First-principles data

Ce3Al (P63/mmc) | r2SCAN+rVV10 | spin moment of cerium 0.73 Bohr magnetons
CeCoIn5 (P4/mmm) | PBE0 | spin moment of cerium 1.06 Bohr magnetons | spin moment of cobalt 1.91 Bohr magnetons
orthorhombic CeSi (Pnma) | GGA-PBE | spin moment of cerium 0.65 Bohr magnetons
orthorhombic CsCeCdSe3 (Cmcm) | r²SCAN | spin moment of cerium 0.99 Bohr magnetons
tetragonal CeB4 (P4/mbm) | revTPSS | spin moment of cerium 0.00 Bohr magnetons
CeS (Fm-3m) | vdW-DF3-opt2 | spin moment of cerium 0.00 Bohr magnetons; vs experimental value: ordered moment = 0.57 μB (cubic, for Ce, 4.2 K)
orthorhombic CeNiC2 (Amm2) | revTPSS | spin moment of cerium 0.46 Bohr magnetons; vs experimental value: ordered moment = 0.25 μB (orthorhombic CeNiC2 type, for Ce, neutron diffraction)
rock-salt CeN | rVV10 | spin moment of cerium 0.42 Bohr magnetons
CeRu2Si2 (I4/mmm) | PBE+D3 | spin moment of cerium 0.34 Bohr magnetons
cubic CeIn3 (Pm-3m) | SCAN | spin moment of cerium 0.96 Bohr magnetons; vs experimental value: ordered moment = 0.65 μB (AuCu3 type, for Ce)
cubic Laves phase CeAl2 | GGA-PBEsol | spin moment of cerium 0.65 Bohr magnetons; vs experimental value: ordered moment = 0.89 μB (for Ce, maximum value in modulated-moment structure)
monoclinic CeMoO4Cl (Pc) | GGA-PBE | spin moment of cerium 0.81 Bohr magnetons | spin moment of molybdenum 0.07 Bohr magnetons